Simulation summary

With PET-OMAD-S (machine-learned potential), we obtain for monoclinic Ga4Zr3Hf in Cm a shear modulus (Hill average) of 60.18 GPa, a Young's modulus (Hill average) of 152.8 GPa, a Poisson's ratio (Hill average) of 0.269, a longitudinal speed of sound in a polycrystal of 4.832 km/s, a transverse speed of sound in a polycrystal of 2.716 km/s and an elastic Debye temperature of 339.6 K.

With optB88-vdW, we obtain for rhombohedral Hg3MgS2Te2 in R3m (biaxially strained by +2% in the (0001) plane) a lowest optical phonon at the zone centre (negative if imaginary) of 15.18 cm⁻¹.

Calculations on rhombohedral SnSi7 in R3 (biaxially strained by +1.5% in the (0001) plane) with LDA yield an energy relative to the unstrained cell of 3.967 meV/atom and a mean in-plane stress, positive in tension of 2.283 GPa.

With r2SCAN, we obtain for NbWSiC3 in P3m1 (-1.6% biaxial strain in the (10-10) plane) (remark: without LO-TO splitting) a top optical phonon of 784 cm-1.

Calculations on tetragonal RbHI2 in I4/mcm (with the lattice vectors of CsHI2) with PBEsol+D3(BJ) yield a theoretical smallest direct gap of 3.960 eV.

Calculations on trigonal PtSn2S3Te3 in P3m1 with optB88-vdW yield a volume of 26.6 Å³/atom.

With PBEsol, we obtain for orthorhombic Ca8N2Sb2TeSe in Amm2 a hole mass (harmonic mean over directions) of 0.257 m_e, a shear modulus (Hill average) of 33.58 GPa, a Young's modulus (Hill average) of 82.62 GPa, a Poisson's ratio (Hill average) of 0.230 and a longitudinal speed of sound in a polycrystal of 4.996 km/s.

Experiment gives MgGeO3 (R-3) a highest zone-centre phonon of 722 cm⁻¹ (powder, Raman and infrared spectroscopy). With r2SCAN, we obtain for rhombohedral magnesium metagermanate (MgGeO3) in R32 (remark: without LO-TO splitting) a top optical phonon of 733 cm-1.

With WC, we obtain for BaPdZnAl in R3m a density of states within about 0.2 eV of the Fermi level of 0.728 states/eV per atom and a mean Fermi velocity of 4.852 10⁵ m/s.

Calculations on orthorhombic AgZn3Pt4La2 in C222 with r2SCAN yield a theoretical band gap of 0.00 eV.

Calculations on Li2Cd2BrCl5 in P1 with MACE-MPA-0 (machine-learned potential) yield a volume of 23.2 Å³/atom.

Calculations on monoclinic SbTe2 in C2/m with LDA yield a lowest optical phonon at the zone centre (negative if imaginary) of 36.88 cm⁻¹.